Calculated properties

Compound  Symmetry  Case  Method  Remark  Result  experimental value
CuInSnS4  I-4  -  DFT-r2SCAN  doubtful  one-third of the trace of the high-frequency dielectric tensor 7.107; isotropic average of the lattice thermal conductivity tensor at room temperature 6.747 W/(m·K); basal-plane (⊥ c) lattice thermal conductivity at room temperature 5.775 W/(m·K); lattice thermal conductivity parallel to c (300 K) 8.691 W/(m·K); isotopically pure lattice thermal conductivity κ_pure at room temperature, averaged over x, y and z 6.845 W/(m·K); long-wavelength index of refraction (isotropic average) 2.666  -
RbLuTe2  P63/mmc  -  HSE06+BSE  -  RI at 589 nm (incl. excitons) 3.085  -
intermetallic MgScHf  I4mm  -  LAK  -  density of electronic states g(E) within roughly 0.2 eV on either side of the Fermi level 0.630 states/eV per atom; average band velocity magnitude at EF 3.452 10⁵ m/s  -
LaTaGe (lanthanum tantalum germanide)  P4/nmm  -  DFT-r2SCAN  -  intrinsic resistivity at 300 K 47.5 micro-ohm cm  -
β-cristobalite SiO₂  I4̄2d  +1.5% biaxial strain in the (100) plane  non-SCC DFTB (tight binding)  -  mean atomic volume 14.5 Å3/atom  unstrained SiO2 (P3221): volume = 12.54 Å³/atom (diffraction)
Al₅In₂As₆Sb  R3m  -2.25% biaxial strain in the (0001) plane, other dimensions held  DFT-r2SCAN  -  lowest zone-centre optic mode frequency (negative when imaginary) 26.52 cm^-1  -
Mg2SnHg3Se3Te3  Cm  -  DFT-PBEsol  doubtful: two programs disagree under PBEsol  orientationally averaged effective hole mass (harmonic average) 0.799 m_e  -
intermetallic MoNb₂Ru₃  P4/mmm  -  HSEsol  -  mean atomic volume 14.9 Å3/atom  -
NaYSSe  R3m  -  TASK  -  average electron effective mass 0.57 m_e  -
AuLa₂LiO₂Se₂  P4̄m2  +1.6% biaxial strain in the (001) plane  DFT-PBEsol  -  mean atomic volume 18.9 Å3/atom  -
intermetallic CaLaAg₄  Imm2  -  PET-OMat-S (machine-learned potential)  -  E_form -0.31 eV per atom  -
BaBePH  P3m1  -  DFT-PBEsol  without LO-TO splitting  ω_max(Γ) 1482 cm^-1  -
V₄C₂AsSe  P6̄m2  on the lattice of Ti4C2AsSe  DFT-HSE06  -  calculated energy gap 0.00 eV  -
Mg₃SSe₂  Immm  -1% biaxial strain in the (001) plane  r2SCAN+rVV10  -  ΔE vs. the undeformed cell 2.005 meV/atom; mean biaxial stress (tension positive) -1.647 GPa  -
FrK₃Br₄ (francium potassium bromide)  Cmmm  on the lattice of FrRb3Br4  DFT-PBEsol  without LO-TO splitting  ω_max(Γ) 112 cm^-1  -
MnCaSe₂ (manganese calcium selenide)  R3̄m  -  DFT (LDA)  not the ground state  maximum site-projected spin moment 4.671 μ_B  -